Within MACE-MPA-0+D3(BJ) (machine-learned potential), davemaoite (calcium metasilicate) (Pm-3m) (-1% uniaxial strain along [001]) (remark: without LO-TO splitting) is found to have a highest Γ-point phonon frequency of 773 1/cm. KLaPbF₆ (potassium lanthanum lead fluoride) (P3) was studied in PBEsol (remark: without LO-TO splitting), where its highest Γ-point phonon frequency equals 392 1/cm. Ag₂TiSe₃ (silver titanium selenide) (Imm2) (on the lattice of Ag2SnSe3) was studied in MACE-MPA-0 (machine-learned potential) (remark: without LO-TO splitting), where its highest Γ-point phonon frequency equals 284 1/cm. Experiment gives SiO2 (rutile (stishovite), P42/mnm) at ambient pressure a highest zone-centre phonon of 967 cm⁻¹ (Raman scattering). Within r2SCAN, pyrite-type silica (Pa-3) (at 1.5 GPa) (remark: without LO-TO splitting) is found to have a highest Γ-point phonon frequency of 836 1/cm. NaTl2AlF6 (Fm-3m) was studied in SevenNet-l3i5 (machine-learned potential) (remark: without LO-TO splitting), where its highest Γ-point phonon frequency equals 517 1/cm. B20 RuGe (P213) (+1% uniaxial strain along [110]) was studied in PBEsol (remark: without LO-TO splitting), where its highest Γ-point phonon frequency equals 301 1/cm. Within PBEsol, Al₃NAs₂ (I-4m2) (at 4 GPa) (remark: without LO-TO splitting) is found to have a highest Γ-point phonon frequency of 511 1/cm. Fe₂As₂O₇ (C2/m) (on the lattice of Fe2P2O7) was studied in r2SCAN (remark: without LO-TO splitting), where its highest Γ-point phonon frequency equals 1004 1/cm. HfNbSi₂C₄ (P3m1) (-1.5% biaxial strain in the (0001) plane) was studied in r2SCAN (remark: without LO-TO splitting), where its highest Γ-point phonon frequency equals 826 1/cm. Within PET-MAD-S 1.6 (machine-learned potential), Ca2HgNSb (P4/mmm) (remark: without LO-TO splitting) is found to have a highest Γ-point phonon frequency of 393 1/cm. indium monofluoride (I4/mmm) was studied in rVV10 (remark: without LO-TO splitting), where its highest Γ-point phonon frequency equals 266 1/cm. Sn₃S₅Se (P31m) was studied in PET-OMAD-S+D3(BJ) (machine-learned potential) (remark: without LO-TO splitting), where its highest Γ-point phonon frequency equals 325 1/cm. SrNiP (strontium nickel phosphide) (P-6m2) (on the lattice of SrPtP) was studied in HISS (remark: without LO-TO splitting), where its highest Γ-point phonon frequency equals 245 1/cm. Within HSE06, AuCuGa₂O₄ (gold copper gallium oxide) (P-6m2) (at 16 GPa) (remark: without LO-TO splitting) is found to have a highest Γ-point phonon frequency of 825 1/cm. YRu₂P₂ (yttrium ruthenium phosphide) (I4/mmm) was studied in r2SCAN (remark: without LO-TO splitting), where its highest Γ-point phonon frequency equals 415 1/cm. Zr₂InN (zirconium indium nitride) (R3m) was studied in PBEsol (remark: without LO-TO splitting), where its highest Γ-point phonon frequency equals 521 1/cm. Within r2SCAN, Ca₂HfZrSbP₃ (Pm) (-0.5% biaxial strain in the (001) plane) (remark: without LO-TO splitting) is found to have a highest Γ-point phonon frequency of 317 1/cm. CuAl2-type Ta₂Ni (+3% biaxial strain in the (001) plane, other dimensions held) was studied in PBEsol (remark: without LO-TO splitting), where its highest Γ-point phonon frequency equals 335 1/cm. Pb₂CdS₂Se (P-3m1) (at 1 GPa) was studied in PBEsol (remark: without LO-TO splitting), where its highest Γ-point phonon frequency equals 243 1/cm. Within HSE06, CsRbLi₄BiSb (Pmm2) (remark: without LO-TO splitting) is found to have a highest Γ-point phonon frequency of 390 1/cm. Cd₂ZnSeTe₂ (C222) was studied in r2SCAN (remark: without LO-TO splitting), where its highest Γ-point phonon frequency equals 188 1/cm. bismuth oxytelluride (I4/mmm) (-0.8% biaxial strain in the (001) plane) was studied in PBEsol (remark: without LO-TO splitting), where its highest Γ-point phonon frequency equals 404 1/cm. Ti₂N₂O (I4/mmm) was studied in PET-MAD-S 1.6 (machine-learned potential) (remark: without LO-TO splitting), where its highest Γ-point phonon frequency equals 712 1/cm. Within r2SCAN, Sn₂Ge₅Pb (R3m) (remark: without LO-TO splitting) is found to have a highest Γ-point phonon frequency of 265 1/cm.